Calculated properties

Compound  Symmetry  System  Theory  Remark  Result  lab value
MgCdTe2  P3m1  -  DFT-PBEsol  -  ρ 4.841 g/cc; mean nearest-neighbour distance 2.791 Å; cell length a 4.565 Å; c lattice constant 7.449 Å; average Cd-site bond length (4 nearest neighbors) 2.804 Å  -
wurtzite AlN  -  -  DFT-PBEsol  without LO-TO splitting  ω_max(Γ) 716 cm^-1  AlN (F-43m): highest zone-centre phonon 646 cm⁻¹ (film, infrared spectroscopic ellipsometry)
InGa2AlSb4  Cm  -  SevenNet-0 (machine-learned potential)  -  bulk modulus B0 40 GPa  -
TaNbO5  Pm  +0.75% uniaxial strain along [001]  DFT-PBE  doubtful: the cell's symmetry or starting geometry may have kept it from a lower structure  average Poisson strain -0.300 %  -
1T-SnSe2  -  -  optB88-vdW  -  bulk modulus B0 35 GPa  -
InAlO3  R3c  (0001) plane strained biaxially by +4.5%  PBE+D3  doubtful  directionally averaged hole effective mass (harmonic mean) 2.359 m_e  -
PbSiP2  P3m1  (0001) plane strained biaxially by +1.6%  GW (G0W0 from PBE)  -  theoretical bandgap 0.71 eV  -
Cs2PdC2  P-3m1  -  PET-OMat-S+D3(BJ) (machine-learned potential)  -  bulk modulus B0 31 GPa  -